{"compound": "ordered Sc0.5Ga0.25Al0.25N", "space_group": "Pm, #6", "system": "substitutional Cd impurity at the Ga site, 1 of 4 replaced", "method": "MACE-MPA-0+D3(BJ) (machine-learned potential)", "substitution energy E_sub [eV]": 2.56}
{"compound": "ordered Cd0.75Zn0.25Te(010)", "space_group": "Pmc2_1, #26", "system": "slab thickness = 15.6 Å", "method": "PBEsol", "surface formation energy [J/m^2]": 0.26}
{"compound": "Fe2C(010)", "space_group": "Pbcm, #57", "system": "slab thickness = 4.9 Å", "method": "GAM", "remark": "doubtful: it includes the strain energy of another functional's geometry", "surface formation energy [J/m^2]": 2.67}
{"compound": "HfS2", "space_group": "Fd-3m, #227", "method": "PBEsol", "polycrystalline Poisson's ratio ν (Hill average)": 0.222, "polycrystalline longitudinal sound velocity [km s⁻¹]": 3.789, "polycrystalline transverse sound velocity [km s⁻¹]": 2.266, "Debye temperature (elastic) [K]": 265.6}
{"compound": "perovskite ZnGeO3(001)", "space_group": "Pnma, #62", "system": "slab thickness = 10.0 Å", "method": "LDA", "remark": "doubtful: it includes the strain energy of another functional's geometry", "surface formation energy [J/m^2]": 1.80}
{"compound": "ordered CdS0.75Se0.25", "space_group": "R3m, #160", "system": "substitutional Zn impurity at the Cd site (site 1 of 8), 1 of 24 replaced", "method": "r2SCAN", "substitution energy E_sub [eV]": -0.17}
{"compound": "ScZrGe", "space_group": "P4/nmm", "method": "r2SCAN+rVV10", "remark": "doubtful: it includes the strain energy of another functional's geometry", "formation energy [eV/atom]": -0.78}
{"compound": "Y4Ir3Au", "space_group": "P4/mmm, #123", "method": "r2SCAN", "V/N [Å³ per atom]": 20.7}
{"compound": "PtGe2", "space_group": "P-1, #2", "system": "neutral Pt-on-Ge antisite (site 1 of 2), 36 atoms per supercell", "method": "HSE06", "near-Fermi-level density of states (DOS, window half-width ≈ 0.4 eV) [states/eV per atom]": 0.325}
{"compound": "Ca4NBiSe", "space_group": "Cmcm", "system": "neutral Ca vacancy (site 3 of 3), 28-atom cell, from the pure elements", "method": "r2SCAN+SOC", "remark": "doubtful: it includes the strain energy of another functional's geometry", "formation enthalpy [eV]": 3.75}
{"compound": "ScAg2Zn(110)", "space_group": "P4mm, #99", "system": "slab thickness = 11.7 Å", "method": "r2SCAN+D3(BJ)", "vacuum work function [eV]": 3.99}
{"compound": "NbPtSi", "space_group": "Pnma", "system": "Ag substituting for Pt, 1 in 8", "method": "PBEsol", "near-Fermi-level density of states (DOS, window half-width ≈ 0.4 eV) [states/eV per atom]": 0.553}
{"compound": "AgC2N2H4S", "space_group": "P-1", "system": "neutral Ag vacancy, 60-atom cell", "method": "LDA", "calculated maximum gap around the Fermi energy [eV]": 3.000, "calculated highest occupied to lowest unoccupied eigenvalue gap [eV]": 0.000}
{"compound": "SrNbO3", "space_group": "Pnma", "method": "MACE-MPA-0 (machine-learned potential)", "V/N [Å³ per atom]": 13.4, "experiment": "volume 13.07 Å³/atom (diffraction)"}
{"compound": "Na5InO4(010)", "space_group": "Pmmn, #59", "system": "slab thickness = 11.4 Å", "method": "r2SCAN+rVV10", "calculated Eg [eV]": 1.78}
{"compound": "cubic Laves phase TiCo2", "system": "substitutional Ge impurity at the Ti site, 25% Ge doping", "method": "HISS", "near-Fermi-level density of states (DOS, window half-width ≈ 0.4 eV) [states/eV per atom]": 0.601}
{"compound": "NaTl2CrCl6", "space_group": "P-3m1, #164", "method": "r2SCAN", "electron effective mass m* [m0]": 1.71}
{"compound": "Nb2MoCN2", "space_group": "P3m1, #156", "system": "neutral N-on-C antisite, 24 atoms per supercell", "method": "r2SCAN+rVV10", "near-Fermi-level density of states (DOS, window half-width ≈ 0.4 eV) [states/eV per atom]": 0.143}
{"compound": "Pd5Sn", "space_group": "R32", "system": "(10-10) surface, 5.5 Å film", "method": "PBEsol", "near-Fermi-level density of states (DOS, window half-width ≈ 0.2 eV) [states/eV per atom]": 1.240}
{"compound": "TaSi2", "space_group": "P3212", "system": "Co substituting for Si, 1 in 18", "method": "LDA", "remark": "doubtful: it includes the strain energy of another functional's geometry", "substitution energy E_sub [eV]": 1.30}
{"compound": "Ag2PbTe3", "space_group": "Cm", "method": "r2SCAN", "V/N [Å³ per atom]": 34.6}
{"compound": "CdSiP2", "space_group": "I-42d", "system": "Bi substituting for Cd, 1 in 10", "method": "PBEsol+D3(BJ)", "remark": "doubtful: it includes the strain energy of another functional's geometry", "substitution energy E_sub [eV]": 2.15}
{"compound": "Mo3SnS7Te", "space_group": "P3m1", "system": "Sb substituting for Mo (site 1 of 3), 16.7% Sb", "method": "LDA", "near-Fermi-level density of states (DOS, window half-width ≈ 0.4 eV) [states/eV per atom]": 0.160}
{"compound": "Hf3Zr2Ti2N7(100)", "space_group": "C2/m, #12", "system": "slab thickness = 9.8 Å", "method": "HSE06", "near-Fermi-level density of states (DOS, window half-width ≈ 0.2 eV) [states/eV per atom]": 0.306}
{"compound": "α-WO3", "space_group": "P4/nmm, #129", "system": "substitutional Re impurity at the W site, 1 of 8 replaced", "method": "r2SCAN", "remark": "doubtful: two programs disagree under PBEsol", "substitution energy E_sub [eV]": 2.82}
{"compound": "ordered Mg0.25Cd0.75Se0.25Te0.75", "space_group": "R3m, #160", "system": "neutral Cd self-interstitial, 32 atoms per supercell", "method": "r2SCAN+rVV10", "calculated maximum gap around the Fermi energy [eV]": 0.410, "calculated highest occupied to lowest unoccupied eigenvalue gap [eV]": 0.086}
{"compound": "ordered LaNi2In0.5Ga1.5", "space_group": "P-4m2, #115", "system": "neutral La self-interstitial, 30-atom supercell, elemental reference states", "method": "r2SCAN+rVV10+SOC", "remark": "doubtful: it includes the strain energy of another functional's geometry", "formation enthalpy [eV]": 2.08}
{"compound": "In6Ga2As4Sb3P", "space_group": "Fmm2", "method": "MACE-MPA-0 (machine-learned potential)", "V/N [Å³ per atom]": 30.0}
{"compound": "WMo2Ge4Si2(110)", "space_group": "Fmm2, #42", "system": "slab thickness = 8.0 Å", "method": "LDA", "near-Fermi-level density of states (DOS, window half-width ≈ 0.2 eV) [states/eV per atom]": 0.500}
{"compound": "Cd7SSe2Te4", "space_group": "Cm, #8", "system": "substitutional In impurity at the Cd site (site 4 of 7), 1 of 14 replaced", "method": "r2SCAN+rVV10", "substitution energy E_sub [eV]": 0.85}
{"compound": "HfAu2Zn", "system": "slab model of the (110) surface, ≈9 Å thick, Hf → Sc substitution at the outermost Hf sites", "method": "PBEsol", "average nearest-neighbor distance [Å]": 2.743, "distance between the outermost atomic planes [Å]": 7.094, "distance from a substituted site to the nearest host atom in the film [Å]": 2.785}
{"compound": "orthorhombic Ba2SiO4", "system": "substitutional In impurity at the Si site, 1 of 4 replaced", "method": "r2SCAN-L", "calculated maximum gap around the Fermi energy [eV]": 2.574, "calculated highest occupied to lowest unoccupied eigenvalue gap [eV]": 0.242}